Calculated properties

| crystal | symmetry | case | theory | remark | result | measured |
|---|---|---|---|---|---|---|
| hexagonal In2GaAlO6 | P-6m2, #187 | ε_biax = +0.8% in the (0001) plane | r2SCAN+rVV10 | - | calculated band gap 2.4 eV | - |
| orthorhombic Cs2PtCl2Br2 | Pmm2, #25 | ε_biax = -2% in the (001) plane | HSE06 | - | calculated smallest direct gap 3.354 eV; energy relative to the unstrained cell 2.263 meV/atom; mean in-plane stress, positive in tension -0.458 GPa | - |
| triclinic HgTlF6 | P-1, #2 | - | r2SCAN+D3(BJ)+SOC | - | calculated band gap 0.0 eV | - |
| wurtzite BP | P63mc, #186 | uniaxial ε_[11-20] = +1.6%, ε⊥ = 0 | PET-OMat-S (machine-learned potential) | - | energy relative to the unstrained cell 3.450 meV/atom; uniaxial stress, positive in tension 5.854 GPa | - |
| tetragonal WNi3Ga2 | P4/mmm, #123 | - | HSE06 | - | bulk modulus 205 GPa | - |
| rhombohedral YRhF6 | R-3, #148 | - | SevenNet-0 (machine-learned potential) | - | lowest optical phonon at the zone centre (negative if imaginary) 101.2 cm⁻¹ | - |
| orthorhombic Sr2Ag2AsPO8 | Amm2, #38 | -2% [010] uniaxial strain | r²SCAN | - | volume 15 Å³/atom | - |
| monoclinic RbTlCuAuI4 | C2, #5 | - | rev-vdW-DF2 | - | hole mass (harmonic mean over directions) 1.769 m_e; shear modulus (Hill average) 3.96 GPa; Young's modulus (Hill average) 10.70 GPa; highest zone-centre vibration of the computed cell 237.3 cm⁻¹; Poisson's ratio (Hill average) 0.349; longitudinal speed of sound in a polycrystal 1.740 km/s | - |
| Cu2GeSSe2 | Cmc21 | +2.4% biaxial strain in the (010) plane | B3LYP | - | calculated band gap 1.0 eV | - |
| trigonal TiSiC2 | P3m1, #156 | at 6 GPa | PBEsol | - | lowest optical phonon at the zone centre (negative if imaginary) 207.2 cm⁻¹; mean lattice thermal conductivity at 300 K 85.58 W/(m K); lattice thermal conductivity across the c axis at 300 K 101.1 W/(m K); lattice thermal conductivity along the c axis at 300 K 54.61 W/(m K); mean lattice thermal conductivity at 300 K with a single isotope of each element 90.97 W/(m K) | - |
| tetragonal MoRuRhSi | I4/mmm, #139 | - | PET-OMat-S (machine-learned potential) | - | bulk modulus 251 GPa | - |
| BaPtSeO6 | P312 | - | r²SCAN | doubtful | hole mass (harmonic mean over directions) 5.661 m_e | - |
| trigonal Ga3AsSb2 | P3m1, #156 | at 2 GPa | HISS+SOC | - | volume 26 Å³/atom | - |
| rhombohedral Na2SrPbCl6 | R3, #146 | in the unit cell of Na2SrPbBr6 | HSE06+BSE | - | binding energy of the lowest direct exciton 1.324 eV; energy of the lowest bright exciton 4.110 eV; refractive index at 589 nm with excitons 1.903 | - |
| hexagonal WMo4C5 | P-6m2, #187 | - | MACE-MPA-0 (machine-learned potential) | - | volume 10 Å³/atom | - |
| tetragonal Ir2InCd | P4/mmm, #123 | - | MACE-MPA-0 (machine-learned potential) | - | volume 17 Å³/atom | - |
| tetragonal Zr5Ru3 | P4/mmm, #123 | - | HSE06 | - | volume 18 Å³/atom | - |
| cubic ZrNi4Ag | F-43m, #216 | ε_biax = -1.2% in the (001) plane | HSE06 | - | density of states within about 0.2 eV of the Fermi level 0.385 states/eV per atom | - |
| cubic KLiSeO4 | F-43m, #216 | - | PBEsol | without LO-TO splitting | top optical phonon 903 cm-1 | - |
| FeCuN | P4/nmm | - | PBEsol+SOC | - | calculated band gap 0.0 eV | - |
| rhombohedral RbIO3 | R3m, #160 | - | r²SCAN | without LO-TO splitting | top optical phonon 755 cm-1 | - |
| hexagonal AuAlS2 | P63/mmc, #194 | - | evGW@r2SCAN | - | calculated smallest direct gap 3.064 eV | - |
| orthorhombic MgMoO4 | Cmcm, #63 | - | HSE06 | - | calculated band gap 5.4 eV | MgMoO4 (C2/m): band gap = 4.97 eV (single crystal, optical absorption edge) |
| rhombohedral HgSiF6 | R-3, #148 | - | AM05 | without LO-TO splitting | top optical phonon 711 cm-1 | - |
| cubic Li3SbS4 | P-43m, #215 | - | r²SCAN | - | volume 22 Å³/atom | - |
| trigonal Te4As3PI4 | P3m1, #156 | uniaxial ε_[1-100] = +2.4%, ε⊥ = 0 | rVV10 | without LO-TO splitting | top optical phonon 235 cm-1 | - |
| hexagonal CsScTe2 | P63/mmc, #194 | - | PBEsol | doubtful | mean electronic relative permittivity 8.537; long-wavelength refractive index (mean over directions) 2.922 | - |
| Sc2Ga3AlN6 | Cmmm | - | PBEsol | - | volume 10 Å³/atom | - |
| B2 CoFe | Pm-3m, #221 | - | r2SCAN+SOC | - | density of states within about 0.2 eV of the Fermi level 0.366 states/eV per atom; largest spin moment on one atom 3.039 μB; largest orbital moment on one atom, in size 0.061 μB | ordered moment = 2.9 μB (for Fe, ordered alloy, neutron diffraction and magnetometer) |
| hexagonal Ta2P3 | P-6m2, #187 | - | MACE-MPA-0 (machine-learned potential) | - | lowest optical phonon at the zone centre (negative if imaginary) 76.48 cm⁻¹ | - |
| tetragonal CuAuSn | I4/mmm, #139 | - | MACE-MPA-0 (machine-learned potential) | without LO-TO splitting | top optical phonon 159 cm-1 | - |
| RuGa2Al6 | P-62m | - | HSE06 | - | elastic constant C33 158.2 GPa; elastic constant C44 49.66 GPa; Poisson's ratio (Hill average) 0.247; longitudinal speed of sound in a polycrystal 6.235 km/s; transverse speed of sound in a polycrystal 3.614 km/s; elastic Debye temperature 474.3 K | - |